Calculated properties

TaNbO4 [P21/c]; GGA-PBEsol; volume per atom 11.7 A^3/atom
orthorhombic Ge2Si [Cmcm]; GGA-PBE; volume per atom 22.7 A^3/atom
trigonal CaMn2SbBi [P3m1], [11-20] axis strained uniaxially by -0.8%; LDA; volume per atom 23.3 A^3/atom
orthorhombic rubidium hydroxide [Cmcm], +2% (001) biaxial strain; r²SCAN; volume per atom 17.3 A^3/atom
ZrPt [Pm-3m]; GGA-PBEsol; volume per atom 18.2 A^3/atom; vs lab value: volume 18.13 Å³/atom (diffraction)
SrNi2Ag3 [P6/mmm]; MACE-MPA-0 (machine-learned potential); volume per atom 19.4 A^3/atom
tetragonal Ba2TiTaO6 [P4/mmm], -0.75% (001) biaxial strain; GGA-PBE; volume per atom 13.4 A^3/atom
zinc blende indium antimonide [F-43m], [111] axis strained uniaxially by +0.5%; r²SCAN; volume per atom 35.3 A^3/atom; vs lab value: unstrained InSb (F-43m): volume 33.98 Å³/atom (diffraction)